| Formula | Symmetry | Case | Theory | Result | experiment |
|---|---|---|---|---|---|
| Li2MgHf2N4 | R-3m, rhombohedral | point defect V_N[0] | r2SCAN | change in net magnetic moment per vacancy 0.00 μ_B | - |
| La2TeO6 | P21, monoclinic | - | r2SCAN | formation energy per atom -2.71 eV atom⁻¹ | - |
| Be2GaAl3O8 | P21/c, monoclinic | - | r2SCAN | calculated energy gap 6.31 eV | - |
| SbSeBr | P321, trigonal | - | r²SCAN+D4 | interlayer slip barrier per unit area 0.32 meV/Å²; sliding energy barrier (higher value if there are two interlayer gaps) 0.33 meV/Å² | - |
| LaSc(BO3)2 | P21/m | - | r2SCAN | calculated density 4.58 g/cc; formation energy with respect to competing phases 45 meV atom⁻¹; cohesion energy 7.01 eV atom⁻¹ | - |
| SrCa2Be2ZnSi3 | Cmcm, orthorhombic | (001) surface | LDA | γ_surf 1.21 J m⁻² | - |
| BaNdCdPSe2 | Cmcm, orthorhombic | - | r2SCAN | calculated density 5.66 g/cc; formation energy with respect to competing phases 21 meV atom⁻¹ | - |
| Ca4Al6O13 | I-43m, cubic | - | HSE06 | formation energy per atom -3.14 eV atom⁻¹ | - |
| LiMgHf2B5 | R-3m, rhombohedral | - | r2SCAN | volume 11.7 Å³ per atom | - |
| GeSi7C8 | P3m1, trigonal | - | r²SCAN+rVV10 | formation energy per atom -0.23 eV atom⁻¹ | - |
| Mn3ScN4 | Pm-3m, cubic | - | r2SCAN | formation energy per atom -0.94 eV atom⁻¹ | - |
| CsK5Mg6F18 | Cmcm | - | HSE06 | calculated energy gap 8.47 eV | - |
| ZrCu2Cd | Fm-3m | - | r2SCAN | volume 16.0 Å³ per atom | - |
| Mn6In2B | Fm-3m, cubic | - | r2SCAN | net magnetic moment μ 0.00 μ_B/atom | - |
| TiV47Ga15BC16 | P1, triclinic | - | r2SCAN | calculated density 6.44 g/cc; formation energy with respect to competing phases 30 meV atom⁻¹; cohesion energy 5.43 eV atom⁻¹; total density of states (TDOS) at E_F 0.54 per eV per atom | - |
| CuBO2 | I-42d | (102) surface | r²SCAN+U | E_vac − E_VBM 5.23 eV | - |
| δ-SrSiO3 | - | - | r2SCAN | bulk modulus K 88 GPa | SrSiO3 (Pm-3m): bulk modulus 211 GPa (diamond-anvil cell P-V data) |
| Al3BC | P63/mmc, hexagonal | - | r²SCANh | calculated lowest direct bandgap 2.45 eV; calculated density 2.87 g/cc; formation energy with respect to competing phases 7 meV atom⁻¹ | - |
| Ca15Ge9O32 | P1 | neutral Ge vacancy | r2SCAN | change in net magnetic moment per vacancy 0.00 μ_B | - |
| TiTaV2O9I | P4/n, tetragonal | gap: G0W0, wavelength: 589, thickness: 500 | r²SCAN+rVV10 with independent particles and G0W0's gap | variation of the optical absorption onset with polarisation 0.39 eV | - |
| Zr19TiSnSb12N3 | Cm, monoclinic | - | r2SCAN | volume 20.7 Å³ per atom | - |
| InVTe2O8 | P21/c, monoclinic | - | r²SCAN+rVV10 | electron polaron level below the CBM 1.70 eV; electron self-trapping energy 0.72 eV | - |
| LiLa2NbO6 | P21/c | - | r2SCAN | volume 12.9 Å³ per atom | - |
| CsScReIr4As2 | P4/mmm | - | r2SCAN | formation energy per atom -0.45 eV atom⁻¹ | - |